Computed values

At the mTASK level, C14H14Cl2N2OHg in P-1 (on the lattice of C14H14Cl2N2OZn) shows a computed minimum vertical band gap of 2.733 eV.

At the DFT (r2SCAN) level, AgSr2O2Cl in R-3m, no. 166 shows a computed minimum vertical band gap of 3.522 eV.

At the BEEF-vdW level, C18H12Br4 in P-1 (at 4 GPa) shows a computed minimum vertical band gap of 1.177 eV.

According to hybrid DFT (HSE06), InWN3 in Pmc21 has a computed minimum vertical band gap of 1.984 eV and a median photon energy of the optical transitions of 4.809 eV.

At the TASK level, the hafnium platinum sulfide Hf2PtS6 in R-3, no. 148 shows a computed minimum vertical band gap of 2.090 eV.

At the HSE06+D3(BJ) level, AlSnTe3 in P-31m shows a computed minimum vertical band gap of 1.307 eV.

At the HSE12s level, the barium platinum oxide Ba6Pt5O15 in R32, no. 155 (remark: doubtful: a missing or small moment may come from starting with too little spin, or none) shows a computed minimum vertical band gap of 1.443 eV.

At the DD-r2SCANH level, Al2Ti2O7 in C2/m shows a computed minimum vertical band gap of 5.889 eV.

According to B3LYP, the lead cadmium zinc selenide PbCd2ZnSe4 in Cm, no. 8 (+1.6% biaxial strain in the (010) plane, other dimensions held) has a computed minimum vertical band gap of 2.114 eV.

According to N12-SX, the sodium yttrium scandium telluride Na2YScTe4 in P2/m, no. 10 has a computed minimum vertical band gap of 1.484 eV and a directionally averaged hole effective mass (harmonic mean) of 0.308 m_0.

At the hybrid DFT (HSE06) level, ordered CdSe0.2Te0.8 in I-4m2, no. 119 shows a computed minimum vertical band gap of 1.409 eV, a Hill shear modulus of 15.06 GPa, a Young's modulus (Voigt–Reuss–Hill average) of 40.30 GPa, an elastic constant C11 of 65.94 GPa, an elastic constant C12 of 23.58 GPa and an elastic constant C13 of 35.24 GPa. In experiments on CdSe0.2Te0.8 (alloy, F-43m), the band gap is 1.43 eV (photoluminescence).

At the rev-vdW-DF2 level, C4H3FeO4P in Cc shows a computed minimum vertical band gap of 3.310 eV.

At the r2SCANh level, SrCaO2 in R-3m (+2% biaxial strain in the (0001) plane) shows a computed minimum vertical band gap of 4.949 eV.

According to DD-RSH-CAM, C51H33Cl3O4S4 in P1, no. 1 has a computed minimum vertical band gap of 4.978 eV.

According to DD-r2SCANH, monoclinic silver carbonate (+1.5% uniaxial strain along [100], other dimensions held) has a computed minimum vertical band gap of 3.334 eV.

At the B3LYP level, the magnesium tin cadmium selenide Mg2SnCdSe4 in C2/m, no. 12 (+1.5% biaxial strain in the (010) plane) shows a computed minimum vertical band gap of 2.532 eV.